First-principles data

Fe3MnLa2Si4 [C222]
functional: DFT (r2SCAN)
net magnetic moment: 0.64 μB per atom

ScAuCs2Br6 [I4/mmm], spin polarization neglected
functional: r2SCAN+rVV10
calculated band gap: 1.91 eV

Ca2NiSi2 [Cmcm]
functional: DFT (r2SCAN)
shear modulus: 35 GPa
Young's modulus: 89 GPa

KAlTe2 [I-4m2]
functional: DFT (r2SCAN)
formation energy: -0.90 eV per atom

Sn3Pd2Sb [P-4m2]
functional: DFT (r2SCAN)
shear modulus: 13.1 GPa
Young's modulus: 37.6 GPa

U4Ga7Al6 [Im-3m]
functional: DFT-PBE
net magnetic moment: 0.00 μB per atom

Rb5SbO4F2 [Amm2]
functional: r2SCAN+rVV10
density: 4.06 g/cm³
energy above competing phases: 25 meV/atom
cohesive energy: 3.79 eV/atom

Fe2Sr7Se10 [C2/m]
functional: DFT (r2SCAN)
formation energy: -1.79 eV per atom

silyl bromide [Cmc21]
functional: rev-vdW-DF2
net magnetic moment: 0.00 μB per atom

NiGdC2 [Amm2]
functional: DFT (r2SCAN)
largest atomic moment: 6.99 μB
magnetisation: 0.00 T
size of the spin polarisation at Fermi level: 0.0 %
lead of parallel spins over the best other order: -6 meV per magnetic atom

IrMo2B2 [P4/mbm]
functional: DFT-PBE
density: 11.87 g/cm³
energy above competing phases: 53 meV/atom
cohesive energy: 6.89 eV/atom
states at Fermi level: 0.43 per eV per atom

OsRa2NaO6 [R-3m]
functional: DFT (r2SCAN)
mass that the first step gives off as O2: 7.4 %

Mn4ThCa2Si4 [I4mm]
functional: DFT (r2SCAN)
largest atomic moment: 3.56 μB
magnetisation: 0.00 T
size of the spin polarisation at Fermi level: 0.0 %
lead of parallel spins over the best other order: -183 meV per magnetic atom

TlK4Cs2P3 [P1]
functional: r2SCAN+rVV10
net magnetic moment: 0.00 μB per atom

CdBiO2I [Cmcm]
functional: hybrid DFT (HSE06)
calculated least direct gap: 2.74 eV
experiment: CdBiO2I (alloy, I4/mmm): band gap = 2.52 eV (nanostructure, optical absorption edge)

YRbTeS [P-3m1]
functional: r2SCAN+rVV10
net magnetic moment: 0.00 μB per atom

RbAuBrCl2 [P4/m]
functional: hybrid DFT (HSE06)
calculated band gap: 0.35 eV

Mn7O8 [Fm-3m]
functional: r2SCAN+U
energy above competing phases: 37 meV/atom

WTa5Se3 [Pmmn]
functional: DFT (r2SCAN)
formation energy: -0.47 eV per atom

MoLiK2Cl6 [R3]
functional: r2SCAN+U+rVV10
formation energy: -1.83 eV per atom

AlCr2B2 [Cmmm]
functional: DFT (r2SCAN)
bulk modulus: 206 GPa

AlRbSiO4 [P63]
functional: hybrid DFT (HSE06)
calculated least direct gap: 6.43 eV

YNaSF2 [P4mm]
functional: DFT (r2SCAN)
calculated band gap: 3.96 eV

BaGeN2 [I-42d]
functional: r2SCAN+rVV10
volume: 15.6 Å³ per atom

Pt4Mn3CaO12 [Im-3]
functional: DFT (r2SCAN)
volume: 11.2 Å³ per atom

niobium oxydichloride [C2/m]
functional: DFT-PBE
density: 3.09 g/cm³
cohesive energy: 5.10 eV/atom

TlNa4Br5 [Immm]
functional: r2SCAN+rVV10
net magnetic moment: 0.00 μB per atom

Ti2BiKO6 [Pmma]
functional: DFT (r2SCAN)
density: 5.61 g/cm³
cohesive energy: 5.63 eV/atom
experiment: K0.5Bi0.5TiO3 (alloy, tetragonal, P4mm): density = 5.77 g/cm³ (ceramic, 298 K, X-ray density, powder XRD Rietveld)

Nb2CoB2 [P4/mbm]
functional: DFT (r2SCAN)
volume: 11.3 Å³ per atom

BiCl3 [P21/c]
functional: r2SCAN+D4
density: 5.00 g/cm³
energy above competing phases: -263 meV/atom
experiment: BiCl3 (Pna21): density = 4.75 g/cm³ (given as specific gravity)

Ir6Ta2B [Fm-3m]
functional: DFT-PBE
volume: 14.4 Å³ per atom

ZnFeMn2 [P4/nmm]
functional: DFT (r2SCAN)
volume: 13.6 Å³ per atom